Ga3InTeSe3 (P3m1) was studied in PET-OMat-S+D3(BJ) (machine-learned potential), where its volume equals 27.0 Å³/atom.
Within PET-OMAD-S (machine-learned potential), Sc2InN3 (Immm) (-2.4% biaxial strain in the (001) plane) is found to have an energy difference ΔE with respect to the unstrained lattice of 17.85 meV atom⁻¹ and a mean in-plane stress σ_∥ (positive = tensile) of -10.62 GPa.
Within HSE06@PBE, Zr3HfO8 (Pmm2) (uniaxially strained by -1.2% along [001]) is found to have a calculated E_gap of 6.07 eV.
In experiments on TiO2 (anatase, I41/amd) at ambient pressure, the static permittivity is 31 (average over directions). Within DFT (PBEsol), anatase TiO2 (pressurized to 6 GPa) is found to have an ε(0) of 43.1.
phenacite-type Ge3N4 (uniaxially strained by +2.4% along [0001]) was studied in PET-OMat-S+D3(BJ) (machine-learned potential), where its energy difference ΔE with respect to the unstrained lattice equals 7.909 meV atom⁻¹ and its uniaxial stress (tension positive) equals 8.269 GPa.
Experimentally, MgZnO2 (alloy, P63mc) has a band gap of 4.5 eV (film). MgZnO2 (R-3m) (+2% biaxial strain in the (0001) plane, other dimensions held) was studied in HSE06@PBE, where its calculated smallest valence-to-conduction band gap at the same k-point equals 4.163 eV.
Within DFT (r2SCAN), TiBaTe3 (P6_3/mmc) ((0001) in-plane biaxial strain of +2%) is found to have an electronic density of states near the Fermi level (within about 0.2 eV) of 0.379 states/eV per atom, an energy difference ΔE with respect to the unstrained lattice of 5.228 meV atom⁻¹ and a mean in-plane stress σ_∥ (positive = tensile) of 1.290 GPa.
WMoN2 (Imm2) was studied in DFT (PBE), where its volume equals 10.3 Å³/atom.
Within GLLB-SC, Hg3AsSe4I (P6_3mc) (pressurized to 4.5 GPa) is found to have a harmonic mean of the directional hole effective masses of 0.777 mₑ.
Within DFT (PBEsol), SnHfCd4O8 (P2/m) ((010) in-plane biaxial strain of +0.5%) (remark: doubtful) is found to have a harmonic mean of the directional hole effective masses of 1.649 mₑ.
Within DFT (PBE), LiMgC12 (P6/mmm) is found to have a bulk modulus K of 159 GPa.
Sc3P2 (P4/m) ((001) in-plane biaxial strain of -0.5%) was studied in DFT (PBE), where its electronic density of states near the Fermi level (within about 0.4 eV) equals 0.838 states/eV per atom, its energy difference ΔE with respect to the unstrained lattice equals 0.662 meV atom⁻¹ and its mean in-plane stress σ_∥ (positive = tensile) equals -0.997 GPa.
Within DFT (PBE), Cs2NaSbCl6 double perovskite (Fm-3m) is found to have a harmonic mean of the directional hole effective masses of 2.305 mₑ.
Within DFT (r2SCAN), GeSiC2 (R3m) is found to have a volume of 11.2 Å³/atom.
Within MACE-MPA-0 (machine-learned potential), Pb2CGe (P3m1) is found to have a G_H of 17.91 GPa, an E_VRH of 47.96 GPa, a second-order elastic constant C11 of 70.57 GPa, a second-order elastic constant C12 of 36.27 GPa, a second-order elastic constant C13 of 38.41 GPa and a second-order elastic constant C33 of 80.10 GPa.
V4FeCuO12 (P-1) (uniaxially strained by +1% along [100]) was studied in DFT (LDA), where its total magnetic moment per atom equals 0.28 μB per atom.
Within DFT (PBEsol), Ta2NbGe2Si4 (C2) is found to have a calculated E_gap of 0.00 eV.
Within GFN1-xTB (tight binding), InGaN2 (Pna21) is found to have a volume of 14.9 Å³/atom.
Within optB88-vdW, TiZrSn2O6 (Pmm2) (ε = +3% along [001], all other strain components zero) (remark: doubtful) is found to have an average electron effective mass of 1.46 mₑ.
NiRb2As2O7 (P2_12_12) was studied in PBE+U, where its ΔH_f equals -1.84 eV atom⁻¹.
WMoS2Se2 (P3m1) (+3% biaxial strain in the (0001) plane) was studied in GFN1-xTB (tight binding) (remark: without LO-TO splitting), where its highest phonon wavenumber at q = 0 (without LO–TO splitting) equals 400 cm-1.
As measured, LaN (Fm-3m) has a formation enthalpy of -72 kcal/mol (298 K). rock-salt LaN (Fm-3m) was studied in WC, where its ΔH_f equals -1.40 eV atom⁻¹.
FeMnGe (P6_3/mmc) ((0001) in-plane biaxial strain of -0.5%) was studied in DFT (LDA), where its volume equals 11.3 Å³/atom.
Al8Cu2Ni5Ir (Cmmm) ((001) in-plane biaxial strain of +1%) was studied in DFT (r2SCAN), where its volume equals 12.4 Å³/atom.